First-principles data

Q: What does WC give for WTiGe2 (Pmm2)?
A: The average DOS within approximately ±0.2 eV of the Fermi level is 0.421 states/eV per atom and the mean Fermi speed is 5.655 10⁵ m/s.

Task: estimate the rev-vdW-DF2 result for WMoSeSTe2 (P3m1) (-1.6% uniaxial strain along [11-20]).
Answer: unit-cell parameter a 3.377 Å, cell length c 13.35 Å, crystal density 8.214 g cm⁻³, mean NN distance 2.565 Å, distance from molybdenum to the closest atom in its first coordination shell 2.432 Å and longest Mo–neighbour distance in the first coordination sphere 2.732 Å

Task: estimate the PBE result for AuCu3Sn4 (P2/m).
Answer: average DOS within approximately ±0.2 eV of the Fermi level 0.319 states/eV per atom

Q: What does PBE give for gray antimony (Sb)?
A: The bulk modulus B0 is 34 GPa.
Measurements on it find a bulk modulus of 38.3 GPa (298 K).

Q: What does PBE give for Sr2TiSnO6 (P4/m) (-2.25% biaxial strain in the (110) plane, other dimensions held)?
A: The mh* (harmonic average over directions) is 1.097 m₀, the E_strained − E_unstrained is 17.46 meV atom⁻¹ and the ⟨σ∥⟩ (tension positive) is -9.746 GPa.

Task: estimate the LDA result for CaSnCl4 (P4/nmm).
Answer: mh* (harmonic average over directions) 1.436 m₀

Task: estimate the r²SCAN+D3(BJ) result for Sn2GeSi (Pmm2).
Answer: calculated E_gap 0.00 eV

Task: estimate the PBEsol result for Pb2ZrNbO6 (P4/mmm) (at 5 GPa).
Answer: atomic volume 13.3 Å³/atom

Task: estimate the PBE result for WMo7N8 (P2/m).
Answer: distance from molybdenum to the closest atom in its first coordination shell 2.171 Å and longest Mo–neighbour distance in the first coordination sphere 2.195 Å

Task: estimate the PBEsol result for InCu3O2 (R-3m).
Answer: unit-cell parameter a 5.733 Å, cell length c 9.730 Å, crystal density 6.069 g cm⁻³, mean NN distance 1.936 Å, distance from indium to the closest atom in its first coordination shell 2.458 Å and longest In–neighbour distance in the first coordination sphere 2.458 Å

Task: estimate the PBEsol result for PZO (PbZrO3) (P4mm) (on the lattice of PbTiO3) (remark: without LO-TO splitting).
Answer: highest phonon wavenumber at q = 0 (without LO–TO splitting) 728 cm^-1

Q: What does r2SCAN give for silicon disulfide (SiS2) (P6_222)?
A: The crystal density is 1.941 g cm⁻³, the mean NN distance is 2.136 Å, the unit-cell parameter a is 6.284 Å, the cell length c is 6.918 Å and the ⟨d⟩ from the S site to its 2 NNs is 2.136 Å.
In experiments on SiS2 (Ibam), the density is 2020 kg/m³ (298 K).

Task: estimate the SevenNet-l3i5+D3(BJ) (machine-learned potential) result for LiCaGaAs2 (P3m1) (-2.4% biaxial strain in the (0001) plane).
Answer: atomic volume 19.9 Å³/atom

Task: estimate the PBE result for Al3PAsSb (P3m1) (at 8 GPa).
Answer: calculated E_gap 0.19 eV

Task: estimate the MACE-MPA-0 (machine-learned potential) result for ScInGa2O6 (P-3m1).
Answer: frequency of the lowest Γ-point optical mode (negative values denote imaginary frequencies) 93.96 cm^-1

Q: What does HSE06@PBE give for CdPb2ZnO4 (P4mm) (at 3 GPa)?
A: The calculated Eg^dir is 1.510 eV.

Task: estimate the PBE+U result for CdMnSeTe (R3m) (-1% uniaxial strain along [0001]) (remark: not the ground state).
Answer: me* 0.09 m₀

Q: What does HSE06 give for TaNbO5 (P2_1/m)?
A: The calculated Eg^dir is 4.191 eV.

Task: estimate the PBE result for GdYSb2 (R-3m).
Answer: heat of formation -1.17 eV atom⁻¹

Task: estimate the HSE06@PBE result for ilmenite-type magnesium metastannate (R-3).
Answer: calculated Eg^dir 4.587 eV

Q: What does GLLB-SC give for Ga3AlPAs3 (Cm) (+2.4% biaxial strain in the (010) plane)?
A: The mh* (harmonic average over directions) is 0.170 m₀.

Task: estimate the PBE result for hexagonal Laves phase HfFe2 (at 10 GPa).
Answer: volume change -5.492 %

Task: estimate the r2SCAN result for Zr6MnTe2 (P-62m).
Answer: magnetic moment 0.23 μB per atom

Task: estimate the PBEsol result for B1 aluminum nitride (on the lattice of TiN).
Answer: mean NN distance 2.102 Å and ⟨d⟩ from the Al site to its 6 NNs 2.102 Å

Task: estimate the AM05 result for InGaO3 (C2/m) (at 16 GPa).
Answer: calculated Eg^dir 1.917 eV
Experimentally, InGaO3 (β-Ga2O3 type, C2/m) at ambient pressure has a band gap of 3.3 eV (approximate).

Task: estimate the PET-OMat-S (machine-learned potential) result for InGaAsSb (Cm) (+3% biaxial strain in the (010) plane).
Answer: E_strained − E_unstrained 14.36 meV atom⁻¹ and ⟨σ∥⟩ (tension positive) 2.479 GPa

Q: What does HSE06 give for Li2NiMn3O8 (R-3m) (-0.5% biaxial strain in the (0001) plane) (remark: not the ground state; doubtful: it includes the strain energy of another functional's geometry)?
A: The E_strained − E_unstrained is -1.850 meV atom⁻¹.

Q: What does GW (G0W0@PBE) give for LiZnN (F-43m) (-0.8% biaxial strain in the (110) plane)?
A: The calculated Eg^dir is 1.488 eV.
Experiment gives unstrained LiZnN (F-43m) a band gap of 1.98 eV (photoacoustic spectroscopy).

Task: estimate the PET-OMAD-S (machine-learned potential) result for Cd5HgS2Se4 (P3m1) (+0.8% biaxial strain in the (0001) plane).
Answer: atomic volume 27.3 Å³/atom

Task: estimate the PBEsol result for Ge2Sb2Se2Te3 (Cm) (remark: doubtful: the gap is so narrow that the bands may be inverted).
Answer: me* 0.19 m₀

Q: What does PBEsol give for In4PbSi (R3m)?
A: The average DOS within approximately ±0.2 eV of the Fermi level is 0.416 states/eV per atom.

Task: estimate the GFN1-xTB (tight binding) result for Ga3AlP4 (P3m1) (-2% uniaxial strain along [0001]).
Answer: atomic volume 22.0 Å³/atom